GW (G0W0@HSE06) gives AlB$_{3}$N$_{4}$ [P$\bar{4}$m2, no. 115] ([110] axis strained uniaxially by +3%) a theoretical smallest direct gap of 5.174 eV.
DFT (LDA) predicts that MgGa2Se4 [P-42m] has an electron effective mass m* of 0.15 m_e.
As measured, CuBr (F-43m) has a band gap of 2.94 eV (cubic, 293 K). DD-r2SCANH gives gamma-copper monobromide [F$\bar{4}$3m, no. 216] a theoretical E$_{g}$ of 1.66 eV.
Measurements on MnCo2Sn (Fm-3m) find a saturation moment per atom of 1.27 μB (saturation magnetisation). AM05 predicts that MnCo2Sn [P4/mmm] has a net magnetic moment μ of 1.25 μB/atom.